Computed values

Compound & Symmetry & Case & Functional & Remark & Result & expt. \\
\hline
NbIr & Pmma & - & rev-vdW-DF2 & doubtful: it includes the strain energy of another functional's geometry & heat of formation -0.51 eV atom⁻¹ & - \\
Hg4SSe3 & P3m1 & - & Stillinger-Weber (force field) & - & compression modulus 55 GPa & - \\
ordered Zr$_{0.5}$Ti$_{0.5}$S$_2$ & P2$_1$/m & - & PW91 & - & theoretical band gap 0.63 eV & - \\
B5AlP4As2 & Cm & - & GFN1-xTB (tight binding) & - & Debye temperature from elastic constants 701.5 K & - \\
EuZnS$_2$ & R-3m & - & LDA (VWN) & - & avg. Fermi velocity v$_F$ 1.403 10⁵ m/s; largest atomic spin magnetic moment 6.773 Bohr magnetons & - \\
Fe4P & Pm-3m & - & LDA & doubtful: it includes the strain energy of another functional's geometry & heat of formation 0.51 eV atom⁻¹ & - \\
BaCd$_2$S$_3$ & Cmmm & - & GGA-PBEsol & - & cell length a 5.199 Å; unit-cell parameter b 15.07 Å; unit-cell edge length c 4.139 Å; mass per unit volume 4.693 g/cm^3; nearest-neighbor distance averaged over all atoms 2.626 Å & - \\
BaPbHf$_2$O$_6$ & Pmm2 & +0.8% uniaxial strain along [001] & HSE06@PBE & - & theoretical band gap 4.96 eV & - \\
CdGa$_2$Bi$_2$ & Cmmm & on the lattice of CdAl2Bi2 & r²SCAN & - & N(E) within ~0.2 eV of E$_F$ 0.480 states/eV per atom & - \\
FeTeS & Pmn2$_1$ & - & HSE & - & theoretical band gap 1.39 eV & - \\
Cd$_2$Pb$_3$Se$_2$Te$_3$ & Cm & on the lattice of Cd2Hg3Se2Te3 & B3LYP & - & theoretical band gap 1.39 eV & - \\
Pd$_3$Ni$_4$Ge$_4$Si & I4mm & +1% biaxial strain in the (001) plane & GGA-PBEsol & - & cell volume per atom 13.7 Å^3/atom & - \\
CoNi$_3$Si$_8$ & Cmmm & -0.8% uniaxial strain along [010] & GFN1-xTB (tight binding) & - & strain energy per atom 0.132 meV/atom; uniaxial stress (+ tensile, − compressive) -0.174 GPa & - \\
rutile GeO$_2$ & P4$_2$/mnm & +0.8% uniaxial strain along [100] & GGA-PBEsol & - & effective mass of electrons 0.21 m0 & - \\
CaSnZr$_2$Se$_6$ & P4/mmm & - & SevenNet-l3i5 (machine-learned potential) & - & cell volume per atom 29.0 Å^3/atom & - \\
Al3Cu2 & P-3m1 & - & GGA-PBEsol & - & heat of formation -0.17 eV atom⁻¹ & - \\
Ge5Si & Imm2 & - & PET-OMAD-S (machine-learned potential) & without LO-TO splitting & maximum zone-center phonon frequency (no LO-TO splitting) 379 cm-1 & - \\
Ru & Fm-3m & - & CHGNet 0.3.0 (machine-learned potential) & - & cell volume per atom 14.0 Å^3/atom & Ru (P63/mmc): volume 13.57 Å³/atom (diffraction) \\
CuPtS2 & P-3m1 & - & MACE-MPA-0 (machine-learned potential) & - & lowest zone-center optical phonon frequency (negative if imaginary) -64.56 cm-1 & - \\
Ba$_4$Nb$_2$O$_9$ & P6$_3$/m & +1.6% biaxial strain in the (0001) plane & PBE0 & - & theoretical band gap 5.93 eV & - \\
Pt$_4$CuAl$_{10}$ & I4/mmm & - & EAM (force field) & - & cell volume per atom 16.9 Å^3/atom & - \\
Sb$_2$AlAs$_3$ & I-4m2 & - & PET-OMat-S (machine-learned potential) & - & heat of formation 0.10 eV atom⁻¹ & - \\
ordered Zn$_{0.75}$Cd$_{0.25}$F$_2$ & Pm-3m & - & GGA-PBE & - & lowest zone-center optical phonon frequency (negative if imaginary) -187.1 cm-1; average electronic part of the relative permittivity 2.826; polarization-averaged long-wavelength refractive index 1.681; birefringence n$_∥$ − n$_⊥$ relative to the optic axis 0.000 & - \\
ZrTiSnSe$_6$ & - & 2D form, +2.4% biaxial strain in its plane & HSE & - & theoretical minimum direct band gap 1.418 eV & - \\
HgBr & I4/mmm & +2.25% shear strain between [110] and [001] & rev-vdW-DF2 & - & theoretical minimum direct band gap 2.283 eV & - \\
Ba3ZrNb2O9 & P-3m1 & - & GGA-PBEsol & - & lowest zone-center optical phonon frequency (negative if imaginary) 94.67 cm-1 & - \\
wolframite-type MgWO4 & P2/c & +0.8% biaxial strain in the (100) plane & GGA-PBEsol & - & largest W–ligand distance in the first coordination shell 2.127 Å; ε$_⊥$ (normal to the (100) plane) -0.735 % & - \\
TlGaSeTe & P4mm & - & r²SCAN & - & N(E) within ~0.2 eV of E$_F$ 0.364 states/eV per atom; avg. Fermi velocity v$_F$ 7.053 10⁵ m/s & - \\
GeTiO3 & R-3 & - & WC & doubtful: it relaxed to a cell whose proportions differ from the given one's by over 8% & cell volume per atom 13.8 Å^3/atom & - \\
ordered Si$_{0.5}$Ge$_{0.5}$ & P-6m2 & +2% uniaxial strain along [11-20] & revPBE & - & theoretical band gap 0.29 eV & Si0.5Ge0.5 (alloy, amorphous): optical gap 1.45 eV (film, hydrogenated a-Si,Ge:H, about 50 at.% Ge, glow discharge, Tauc plot) \\
RuCuNb2 & P4/mmm & - & TPSS & - & theoretical band gap 0.00 eV & - \\
Ge6SiO8 & P63mc & - & GGA-PBEsol & - & theoretical band gap 2.56 eV & - \\